DFT results

formula, space group, case, measured, theory, average volume per atom [Å^3/atom]
NaNi4P3, P4/mmm, -, -, r2SCAN, 12.8
YOs2B2, Fddd, -, -, PBE, 14.7
CeAgSb2, P4/nmm, -, volume 25.53 Å³/atom (diffraction), PBE, 25.6
orthorhombic Ta5Ni2Ge, No. 69, no spin, -, r2SCAN, 15.7
orthorhombic LaOsC2, No. 38, -, -, r2SCAN, 15.4
monoclinic ordered CuSe0.5S1.5, No. 6, -, -, r2SCAN+rVV10, 16.9
La5Tl3, I4/mcm, -, -, r2SCAN, 33.3
rhombohedral Sc2MnAl3, No. 166, -, -, r2SCAN, 17.7
V2BP, P63/mmc, -, -, r2SCAN, 11.5
Li3Pd4In4, Pm, -, -, r2SCAN+rVV10, 17.3
monoclinic AgBi3S5, No. 12, -, volume 24.46 Å³/atom (diffraction), LDA, 23.2
hexagonal KLiPO3F, No. 173, -, -, HSE06, 14.8
orthorhombic potassium metasilicate, No. 63, -, K2SiO3 (P21/c): volume 16.80 Å³/atom (diffraction), r2SCAN, 16.5
trigonal BaNi2CoO6, No. 149, -, -, r2SCAN, 12.8
K2OsNbO6, Fm-3m, -, -, r2SCAN, 12.2
Cu2ZnSiSe4, I-42m, -, -, HSE06+D3, 20.5